Formula  Space group  System  Functional  Remark  Result  measured
rocksalt tin selenide  -  -1.2% axial strain in the [110] direction  r2SCAN  -  cell volume per atom 27 Å^3/atom  unstrained SnSe (Fm-3m): volume = 27.27 Å³/atom (diffraction)
Zn₂PbRbCsS₄  Cm  -  RS-DDH  -  calculated band gap 2.7 eV  -
Sc₂Ge  P4/nmm  -  r2SCAN  -  cell volume per atom 21 Å^3/atom  -
Zn4O3S  I-42m  at 8 GPa  HSE06  -  calculated band gap 2.5 eV  -
SeO₃ (selenium trioxide)  P2₁/c  -  HSE06+D3(BJ)  -  calculated minimum direct band gap 4.967 eV  -
VPd2Pt  P4/mmm  -  SevenNet-l3i5 (machine-learned potential)  -  cell volume per atom 15 Å^3/atom  -
GaAlAsSb  P3m1  -2.4% biaxial strain in the (0001) plane  r2SCAN  -  out-of-plane strain normal to (0001) 1.000 %  -
Bi₃SbSe₂Te₄  Pm  -  HSE06+D3(BJ)  -  effective mass of electrons 0.09 m₀  -
CuBiSeTe  R-3m  -  evGW@r2SCAN  -  calculated band gap 0.8 eV  -
ZrTi2Ru  P4mm  -  PET-OMAD-S (machine-learned potential)  -  cell volume per atom 17 Å^3/atom  -
PdNiVTi₅  Pmm2  +4.5% biaxial (100) strain at constant perpendicular cell length  r2SCAN  -  mean nearest-neighbour distance 2.565 Å; distance from titanium to the closest atom in its first coordination shell 2.455 Å; longest Ti–X distance (X = first-shell neighbor) 3.178 Å  -
MoTi3C4  I4/mmm  -  r2SCAN  -  density 5.905 g/cm3; mean nearest-neighbour distance 2.152 Å; unit-cell parameter a 4.319 Å; length of lattice vector c 8.672 Å; mean Mo-site bond distance (CN = 6) 2.171 Å  -
Mg₅STe₄  Imm2  -  MS2  doubtful: it includes the strain energy of another functional's geometry  formation energy from the elements -1.0 eV/atom  -
MgKBN₂  I-4m2  -  GW (G0W0 from r2SCAN)  -  calculated band gap 2.8 eV  -
HfNi2Si2  I4/mmm  -2% uniaxial strain along [001]  PBEsol  -  cell volume per atom 13 Å^3/atom  -
Sn₂AsI  R-3m  -  r2SCAN  -  density 5.885 g/cm3; mean nearest-neighbour distance 3.037 Å; unit-cell parameter a 4.321 Å; length of lattice vector c 22.99 Å; mean Sn-site bond distance (CN = 3) 2.911 Å  -
TiW₃Se₄Te₄  Pmm2  -  r2SCAN  doubtful: it includes the strain energy of another functional's geometry  formation energy from the elements -0.5 eV/atom  -
PdAl2  Fm-3m  -  HSE06  doubtful: it includes the strain energy of another functional's geometry  formation energy from the elements -0.7 eV/atom  -
wurtzite gallium nitride  -  biaxial ε_∥ = +2%, (11-20) plane  BEEF-vdW  -  cell volume per atom 12 Å^3/atom  unstrained GaN (P63mc): volume = 11.52 Å³/atom (diffraction)
RhNiAl2  Cm  -  MACE-MPA-0 (machine-learned potential)  without LO-TO splitting  highest phonon wavenumber at q = 0 (without LO–TO splitting) 330 cm^-1  -
Ge₅Si₂C  P3m1  +0.75% axial strain in the [11-20] direction  PBEsol  -  cell volume per atom 19 Å^3/atom  -
ZnRuY₂  P4/mmm  -  MACE-MPA-0 (machine-learned potential)  -  lowest zone-center optical phonon frequency (negative if imaginary) 86.75 cm^-1  -
PtBaK₂O₄  I-4m2  -  MACE-MPA-0 (machine-learned potential)  -  compression modulus 47 GPa  -
CsFeF6  R-3m  on the lattice of FrFeF6  r2SCAN+rVV10  -  net magnetization 0.4 Bohr magnetons per atom  -